First-principles data

| Compound | Space group | Functional | Electronic part of the relative permittivity at the r²SCAN level | observed |
|---|---|---|---|---|
| HgMgCs2F6 | Fm-3m | r²SCAN | 2.57 | - |
| GeAs2Te4 | R-3m | r²SCAN | 73.44 | - |
| Hf2TeO6 | P21 | r²SCAN | 4.31 | - |
| Sn2SbSe2I3 | Cmc2_1 | r²SCAN | 9.20 | - |
| defect chalcopyrite cadmium aluminum sulfide | - | r²SCAN | 4.64 | - |
| KAsO3 | Pbcn | r²SCAN | 2.62 | - |
| Sr2BiScO6 | Fm-3m | r²SCAN | 4.23 | - |
| SrSO3 (strontium sulphite) | R3m | r²SCAN | 3.02 | - |
| ReNbLa2N6 | R3 | r²SCAN | 12.64 | - |
| BeMgO2 | P3_121 | r²SCAN | 2.93 | - |
| BeLiKF4 | P31c | r²SCAN | 1.79 | - |
| GaAgCs2Br6 | P4/mmm | r²SCAN | 4.33 | - |
| Sc2Be3S6 | P2/m | r²SCAN | 6.46 | - |
| CuP2 (copper diphosphide) | P2_1/c | r²SCAN | 14.52 | CuP2 (monoclinic, P21/c): electronic permittivity = 10.5 (film, 300 K, spectroscopic ellipsometry) |
| β-calcium orthosilicate | - | r²SCAN | 3.10 | - |
| SnBaLi2S4 | I-42m | r²SCAN | 4.63 | - |
| Li2SiF6 (lithium silicofluoride) | P312 | r²SCAN | 1.90 | - |
| BaB2O3F2 | P2_1 | r²SCAN | 2.69 | - |
| RbICl4 | I4/mcm | r²SCAN | 3.54 | - |
| Pb2HgCl6 | P-1 | r²SCAN | 4.47 | - |
| TiHfMg2O6 | R3 | r²SCAN | 4.06 | - |
| xenotime-type lutetium(III) phosphate | - | r²SCAN | 3.17 | - |
| ordered CsI0.25Cl0.75 | P4/mmm | r²SCAN | 2.91 | - |
| Lu2NbO6H | Pc | r²SCAN | 4.31 | - |
| BeMgF4 | I-4 | r²SCAN | 1.54 | - |
| rhombohedral germanium(II) telluride | - | r²SCAN | 37.41 | electronic permittivity = 35 (2e+20 carriers per cm³, p-type) |
| BiLaO2Te | Cmcm | r²SCAN | 8.24 | - |
| BiKCl2F6 | P6_3/mmc | r²SCAN | 2.15 | - |
| BaLa2S4 | I-42d | r²SCAN | 6.51 | - |
| La2TaSbO8 | P2 | r²SCAN | 4.19 | - |
| LiAuF4 (lithium tetrafluoroaurate) | C2/c | r²SCAN | 2.67 | - |
| LiAlS2 (lithium aluminum disulfide) | R32 | r²SCAN | 3.33 | - |